Simulation summary

DFT-HSE06 predicts that hexagonal delafossite CuYO₂ has a computed minimum direct band gap of 4.071 eV.
DFT-HSE06 predicts that inverse spinel magnesium indate [Imma] has a computed minimum direct band gap of 2.980 eV.
DFT-HSE06 gives BaBO3 [P1] a computed minimum direct band gap of 5.722 eV.
DFT-PBEsol predicts that GaBP₂ [P3m1] ((0001) plane strained biaxially by +3%, remaining dimensions unchanged) has a computed minimum direct band gap of 0.270 eV.
DFT-HSE06 predicts that Ni2In-type barium difluoride has a computed minimum direct band gap of 8.138 eV. Experiment gives BaF2 (Fm-3m) a smallest direct gap of 11.0 eV (far-UV reflectance).
DFT (LDA) predicts that Ga₂CS [I4̄2d] (same cell size and shape as Al₂CS) has a computed minimum direct band gap of 1.540 eV.
DFT-HSE06 gives Be2CdZn2Te5 [I-4m2] a computed minimum direct band gap of 2.346 eV, an orientationally averaged effective hole mass (harmonic average) of 0.299 mₑ, a Hill-averaged shear modulus G_H of 26.31 GPa, an aggregate Young's modulus Y (VRH) of 67.25 GPa, an elastic stiffness coefficient c11 of 89.80 GPa and an elastic stiffness coefficient c12 of 21.15 GPa.
ωB97X predicts that ZnMg₂O₃ [P4/nmm] (ε_[100] = -1.5%, uniaxial) has a computed minimum direct band gap of 10.04 eV.